Simulation summary

| Compound | Space group | Functional | Remark | Result | experimental value |
|---|---|---|---|---|---|
| trirutile magnesium tantalate | - | RPBE | - | lattice constant a 4.815 Å; lattice constant c 9.306 Å | a = 4.713, c = 9.187 Å (trirutile) |
| rock-salt sodium bromide | - | revPBE+D3 | of the electrons alone, at long wavelengths | refractive index 1.69; birefringence 0.000 | refractive index = 1.6412 (B1, at 589 nm) |
| Cs3Bi2I6Cl3 | P-3m1 | HSEsol | - | volume 41.4 Å³/atom | - |
| spinel manganese thiochromite | Fd-3m, No. 227 | r²SCAN+rVV10 | - | spin moment of Mn 4.11 μB; spin moment of Cr 2.77 μB | ordered moment = 4.7 μB (for Mn, at 4.2 K, by neutron diffraction), ordered moment = 3 μB (for Cr, at 4.2 K, by neutron diffraction) |